Computed values

Compound & Space group & System & Theory & Result & experimental value \\
\hline
trigonal MoWB & P3m1 & - & r²SCAN & density of electronic states g(E) within roughly 0.2 eV on either side of the Fermi level 0.380 states/eV per atom; mean Fermi speed 6.107 10⁵ m/s; GH 168.5 GPa; Hill-averaged Young's modulus 422.1 GPa; elastic constant C11 504.3 GPa; elastic constant C12 147.9 GPa & - \\
cubic InPtLi₂ & F4̄3m & - & LDA & density of electronic states g(E) within roughly 0.2 eV on either side of the Fermi level 0.339 states/eV per atom; mean Fermi speed 9.136 10⁵ m/s & - \\
tetragonal CuIr & P4/mmm & - & PBEsol & density of electronic states g(E) within roughly 0.2 eV on either side of the Fermi level 1.484 states/eV per atom; mean Fermi speed 3.483 10⁵ m/s; GH 84.04 GPa; Hill-averaged Young's modulus 227.9 GPa; elastic constant C11 408.7 GPa; elastic constant C12 206.1 GPa & - \\
rock-salt zirconium(III) nitride & Fm3̄m & -1.5% isotropic strain within the (001) plane & PBEsol & density of electronic states g(E) within roughly 0.2 eV on either side of the Fermi level 0.317 states/eV per atom; mean Fermi speed 10.49 10⁵ m/s; direction-averaged ωp 9.101 eV; basal-plane Drude plasma energy ħω_p 9.171 eV; bare c-axis plasma frequency ωp,c 8.959 eV; (ρλ)_avg over directions 6.447 10⁻¹⁶ Ω m² & ZrN (Fm-3m): plasma energy 8.08 eV (film, Drude-Lorentz fit to a published dielectric function), plasma energy 8.07 eV (film, 295 K, Drude-Lorentz fit to published optical spectra), plasma energy 7.66 eV (film, 295 K, Drude-Lorentz fit to published optical spectra) \\
tetragonal CdTi₂ & I4/mmm & +1.6% isotropic strain within the (001) plane & PW91 & density of electronic states g(E) within roughly 0.2 eV on either side of the Fermi level 0.701 states/eV per atom; mean Fermi speed 2.635 10⁵ m/s & - \\
trigonal WNbCN & P3m1 & - & PBE & density of electronic states g(E) within roughly 0.2 eV on either side of the Fermi level 0.135 states/eV per atom & - \\
hcp elemental lithium & - & uniaxially strained by -1.5% along [0001] & PBEsol & density of electronic states g(E) within roughly 0.2 eV on either side of the Fermi level 0.491 states/eV per atom; mean Fermi speed 7.604 10⁵ m/s; direction-averaged ωp 6.517 eV; basal-plane Drude plasma energy ħω_p 6.454 eV; bare c-axis plasma frequency ωp,c 6.641 eV; (ρλ)_avg over directions 9.651 10⁻¹⁶ Ω m² & unstrained Li (Im-3m): plasma energy 6.4 eV (by fitting optical data), plasma energy 6.4 eV (Drude fit to optical data) \\
CrB-type niobium monoboride & Cmcm & - & revPBE & density of electronic states g(E) within roughly 0.2 eV on either side of the Fermi level 0.234 states/eV per atom; mean Fermi speed 5.975 10⁵ m/s & - \\
tetragonal Cu₂KSe₂ & I4/mmm & - & LDA & density of electronic states g(E) within roughly 0.2 eV on either side of the Fermi level 0.497 states/eV per atom & - \\
cubic CdAg₂Mg & Fm3̄m & constrained to the MgAg₂Zn lattice & LDA & density of electronic states g(E) within roughly 0.2 eV on either side of the Fermi level 0.239 states/eV per atom; mean Fermi speed 14.17 10⁵ m/s & - \\
rhombohedral V₃S₂ & R32 & constrained to the Ni₃S₂ lattice & PBE & density of electronic states g(E) within roughly 0.2 eV on either side of the Fermi level 1.033 states/eV per atom & - \\
tetragonal AlCuRu & I4mm & - & PBEsol & density of electronic states g(E) within roughly 0.2 eV on either side of the Fermi level 0.980 states/eV per atom; mean Fermi speed 2.940 10⁵ m/s; GH 67.22 GPa; Hill-averaged Young's modulus 180.3 GPa; elastic constant C11 224.4 GPa; elastic constant C12 169.5 GPa & - \\